In experiments on FeCl2 (hexagonal, R-3m), the ordered moment is 4.4 μB (for Fe, neutron diffraction). rVV10 predicts that FeCl2 in C2/m (remark: not the ground state) has a density of states within about 0.4 eV of the Fermi level of 0.838 states/eV per atom, a highest zone-centre vibration of the computed cell of 266.2 cm⁻¹ and a largest spin moment on one atom of 3.421 μB. r2SCAN meta-GGA gives Nb4S3Se5 in P3m1 (+3% biaxial strain in the (0001) plane, other dimensions held) (remark: doubtful: the average over energy may be far from the value at the Fermi level itself, and can even change the other way) a density of states within about 0.4 eV of the Fermi level of 0.715 states/eV per atom. DFT (PBEsol) gives Nb<sub>4</sub>HfC<sub>2</sub>N<sub>3</sub> in R3m, No. 160 a volume of 10.9 Å³ per atom. HSE06@PBE predicts that MgHf2O5 in Cmcm (at 5 GPa) has a computed smallest direct gap of 6.649 eV. HSE06@PBE gives cubic perovskite PbCsF<sub>3</sub> (+1% uniaxial strain along [111], other dimensions held) a computed smallest direct gap of 3.358 eV. PBE+D2 predicts that ZnSiN<sub>2</sub> in R3m, No. 160 has a lowest optical phonon at the zone centre (negative if imaginary) of 162.2 cm⁻¹. PET-MAD-S 1.6 (machine-learned potential) gives TaWMoN3 in R3 an elastic constant C44 of 123.6 GPa, a Poisson's ratio (Hill average) of 0.286, a longitudinal speed of sound in a polycrystal of 5.936 km/s, a transverse speed of sound in a polycrystal of 3.251 km/s and an elastic Debye temperature of 495.5 K. DFT (PBEsol) predicts that FeNi in Fmmm, No. 69 (+2% uniaxial strain along [100]) has a longest distance from Fe to its first shell of neighbours of 2.651 Å and a mean transverse strain of -0.619 %. In experiments on Pt (Fm-3m), the C11 is 347 GPa (cubic, single crystal, 298 K), the C12 is 251 GPa (cubic, single crystal, 298 K) and the C44 is 77 GPa (extrapolated to 0 K). GFN1-xTB (tight binding) gives Pt in Fm-3m, No. 225 an elastic constant C11 of 198.9 GPa, an elastic constant C12 of 189.3 GPa and an elastic constant C44 of -15.66 GPa. DFT (PBEsol) gives Ni<sub>2</sub>PdCoFe<sub>6</sub> in P4mm, No. 99 (+1.5% uniaxial strain along [100]) a density of states within about 0.2 eV of the Fermi level of 0.966 states/eV per atom, a spin polarisation near the Fermi level of -49.96 %, a largest spin moment on one atom of 2.785 μB, an energy relative to the unstrained cell of 0.938 meV/atom and a uniaxial stress, positive in tension of 1.219 GPa. DFT (PBE) gives a 2D form of GaInTe<sub>2</sub> a computed smallest direct gap of 1.253 eV. Measurements on unstrained SnSe2 (P-3m1) find a smallest direct gap of 1.62 eV (optical measurement). PBE+D3(BJ) gives 1T-SnSe<sub>2</sub> in P-3m1, No. 164 (+1.5% shear strain between [1-100] and [11-20]) a computed smallest direct gap of 0.804 eV. WC gives Ge3C in P3m1 (+1.6% biaxial strain in the (0001) plane) (remark: doubtful) a mean Fermi velocity of 4.191 10⁵ m/s. DFT (PBEsol) gives GaBa<sub>3</sub>PO<sub>7</sub> in P6<sub>3</sub>mc, No. 186 (remark: doubtful: it includes the strain energy of another functional's geometry) a formation energy of -2.55 eV per atom. DFT (PBE) predicts that FeCoNb<sub>2</sub>S<sub>2</sub> in Pm, No. 6 has a density of states within about 0.2 eV of the Fermi level of 0.874 states/eV per atom, a spin polarisation near the Fermi level of -10.37 % and a largest spin moment on one atom of 2.388 μB. DFT (PBE) gives Ni<sub>5</sub>Fe<sub>5</sub>Y<sub>2</sub> in Amm2, No. 38 (+3% biaxial strain in the (001) plane, other dimensions held) a density of states within about 0.4 eV of the Fermi level of 0.995 states/eV per atom, a spin polarisation near the Fermi level of -55.60 %, a largest spin moment on one atom of 2.578 μB and a mean in-plane stress, positive in tension of 7.983 GPa. DFT (PBEsol) predicts that NiPtFe<sub>6</sub> in P4/mmm, No. 123 (-2.25% biaxial strain in the (110) plane) has a lattice constant a of 3.928 Å, a lattice constant c of 6.045 Å, a density of 10.50 g/cm³, a mean distance to the nearest neighbour of 2.455 Å, a shortest distance from Ni to its first shell of neighbours of 2.432 Å and a longest distance from Ni to its first shell of neighbours of 2.432 Å. Experimentally, TiBaO3 (P4mm) at ambient pressure has a smallest direct gap of 3.05 eV (298 K, optical absorption). GW (G0W0 from LDA) predicts that orthorhombic perovskite TiBaO<sub>3</sub> (at 6 GPa) has a computed smallest direct gap of 4.044 eV. r2SCAN+rVV10 predicts that WMoO6 in Pmn21 has a mean electron effective mass of 0.82 electron masses. In the lab, unstrained Si (phase not stated) shows an electron mass of 0.19 m_e (smallest effective mass). SCC-DFTB (tight binding) gives hexagonal diamond Si in P63/mmc (-1% biaxial strain in the (10-10) plane) a mean electron effective mass of 0.12 electron masses. PET-OMat-S (machine-learned potential) predicts that CeLaH<sub>6</sub> in R-3m, No. 166 (-3.6% biaxial strain in the (11-20) plane) has a volume of 10.0 Å³ per atom. SevenNet-l3i5 (machine-learned potential) predicts that BaTiSe3 in Amm2 has a volume of 26.6 Å³ per atom. PET-OMAD-S (machine-learned potential) gives Zn4SSeTe2 in P3m1 (remark: without LO-TO splitting) a highest zone-center phonon frequency of 313 cm⁻¹. DFT (PBEsol) gives PbSn in R-3m a volume of 28.1 Å³ per atom. HSE06 hybrid DFT gives B<sub>4</sub>N<sub>3</sub>As in Pmm2, No. 25 a computed band gap of 1.16 eV. In experiments on TaYO4 (P2/c), the volume is 12.25 Å³/atom (diffraction). SevenNet-0 (machine-learned potential) predicts that TaYO<sub>4</sub> in Cmmm, No. 65 has a volume of 13.7 Å³ per atom. PET-OMat-S (machine-learned potential) predicts that Re<sub>3</sub>VZrHf in P6<sub>3</sub>mc, No. 186 has a volume of 17.2 Å³ per atom. SevenNet-l3i5+D3(BJ) (machine-learned potential) gives Ga<sub>3</sub>In<sub>2</sub>N<sub>5</sub> in R3m, No. 160 (-1% biaxial strain in the (0001) plane) a volume of 13.0 Å³ per atom. PET-MAD-S 1.6 (machine-learned potential) gives ZrSiO in P4/nmm, No. 129 a volume of 13.3 Å³ per atom. DFT (PBE) predicts that rock-salt LiCl in Fm-3m (remark: doubtful) has a hole mass (harmonic mean over directions) of 1.155 m_e. DFT (PBE) gives SnGeO<sub>4</sub> in P2<sub>1</sub>/c, No. 14 (+1.6% biaxial strain in the (001) plane) (remark: without LO-TO splitting) a highest zone-center phonon frequency of 627 cm⁻¹. DFT (PBEsol) predicts that a 2D form of HfTe<sub>2</sub> has a work function of 4.77 eV.